ordered Al0.25In0.75P in P-43m | HSE06@PBE | computed widest gap near the Fermi level 1.764 eV | computed gap between filled and empty levels 1.764 eV [experimental value: Al0.25In0.75P (alloy, P63mc): band gap = 2.05 eV (nanostructure, 300 K, cathodoluminescence)]
MnP-type PdSi in Pnma, neutral Pd self-interstitial (Pd_i), 32-site supercell | GGA-PBEsol | largest shift of a host atom 0.352 Å
ordered TiPtGe0.5Si0.5 in R3m, neutral Pt vacancy defect (VPt) (next to 3 Ge, 1 Si and 4 Ti), vs. pure elements, 24 atoms/cell | rev-vdW-DF2 (remark: doubtful: it includes the strain energy of another functional's geometry) | formation energy 2.77 eV
As1 Cd2 Cl1 in P3m1 | GGA-PBE (remark: without LO-TO splitting) | highest zone-center phonon frequency 199 cm⁻¹
ZrGeO4 in I41/a, (001) surface, 8.0 Å film | PBE0@PBE | ionization potential 9.20 eV
Ag2 Mg1, film, in (001) orientation,, t_film ≈ 10 Å, surface ∥ parent {0001}_hex | GGA-PBE | work function 4.19 eV
Al1 V1 in P-6m2, (11-20) face, 4.1 Å slab | GGA-PBEsol | surface energy 1.96 J/m²
ordered Sb2Se0.5Te2.5, Sn on the Sb site (SnSb) (next to 2 Se and 4 Te) in a sheet, substituted fraction x = 1/8 | GGA-PBE (remark: doubtful: the moment doesn't fit the electron count, so bands are partly filled on this k-mesh) | net spin moment of the cell 0.778 μB | largest spin moment on one atom 0.103 μB
B2 Co1 Ni1 in Amm2 | PET-OMat-S (machine-learned potential) | bulk modulus 276 GPa
ordered In0.75Al0.25Sb0.5P0.5 in Pmm2 | WC (remark: doubtful: it includes the strain energy of another functional's geometry) | energy of mixing from In3AlP4 and In3AlSb4 in the Pmm2 structure 56.90 meV/atom
fluorite CdF2, (110) face, 5.8 Å slab | PET-OMAD-S (machine-learned potential) | surface energy 0.64 J/m²
Lu1 Na1 O2 in I4_1/amd, (001) face, 7.5 Å slab | GGA-PBE | computed smallest direct gap 2.894 eV
InScAl2O6 in P21/c | MACE-MPA-0 (machine-learned potential) | volume 11.2 Å³ per atom
Be2 Mn1 in P6_3/mmc, (10-10) face, 7.1 Å slab | GGA-PBEsol (remark: doubtful) | work function 4.78 eV
Al2 Ga1 O6 Sc1 in R3 | r²SCAN (remark: doubtful) | hole mass (harmonic mean over directions) 4.403 m_e
ordered HfNCl0.5Br0.5 in R3m | HSE03 | computed band gap 2.78 eV
Cd1 Lu2 S4 in I4_1/amd, Ag on the Cd site (AgCd), substituted fraction x = 1/4 | GGA-PBE | lattice constant a 7.824 Å | lattice constant c 11.15 Å | mean distance from the doped site to its 4 nearest neighbours 2.561 Å | change in volume per atom -0.552 %
Nb1 S4 W1 in P-6m2, Ta on the W site (TaW), substituted fraction x = 1/4 | PBE+D3(BJ) | lattice constant a 3.248 Å | lattice constant c 11.97 Å | mean distance from the doped site to its 6 nearest neighbours 2.454 Å | change in volume per atom 1.357 %
ordered Hf0.5Ti0.5O2 in I-4m2, (100) face, 3.9 Å slab | PBEsol+U | surface energy 0.87 J/m²
B8 Hf1 Mo1 Zr2 in Pmmm, Ta on the Zr site (TaZr) (site 2 of 2), 12.5% Ta substitution | optB88-vdW | density of states within about 0.4 eV of the Fermi level 0.249 states/eV per atom
rutile TiO2, (100) face, 4.6 Å slab | GGA-PBEsol | surface energy 0.76 J/m² [experimental value: TiO2 (rutile, P42/mnm): mean surface energy = 2.2 J/m² (surface enthalpy)]
Cu2MnSn in Cmcm, (001) surface, 8.6 Å film | WC (remark: doubtful: it includes the strain energy of another functional's geometry) | surface energy 1.17 J/m²
ordered SnSi1.5Ge0.5N4 in Pm, In on the Sn site (InSn) (site 1 of 2), substituted fraction x = 1/4 | PET-OMat-S (machine-learned potential) | substitution energy 1.09 eV
Cu1 Ni2 Zn3 in P4/mmm | MACE-MPA-0 (machine-learned potential) | elastic constant C44 93.04 GPa
Co1 Ni1 Pd2 in Pmm2, (110) face, 4.3 Å slab | GGA-PBEsol | work function 5.14 eV
Au2 Bi1 In1 in P-6m2, (11-20) face, 6.6 Å slab | r²SCAN (remark: doubtful: it includes the strain energy of another functional's geometry) | surface energy 0.64 J/m²
ordered NaLiTe0.5Se0.5 in R3m | GGA-PBEsol | lattice constant a 4.723 Å | lattice constant c 23.06 Å
GaAlInP3 in P3m1, (11-20) surface, 7.9 Å film | HSE | ionization potential 5.91 eV
In1 Sb3 Se2 Te4 in Cm, (010) face, 4.2 Å slab | GGA-PBE | surface energy 0.12 J/m²
Al3 Ga2 N6 Sc1 in C2/m | GGA-PBE | formation energy -0.86 eV per atom
fluorite-type NiSi2, (111) face, 15.7 Å slab | r²SCAN (remark: doubtful: it includes the strain energy of another functional's geometry) | surface energy 1.15 J/m²
F1 H7 Mg4 in Amm2, Ag on the Mg site (AgMg) (site 1 of 3), substituted fraction x = 1/8 | AM05 | substitution energy 3.37 eV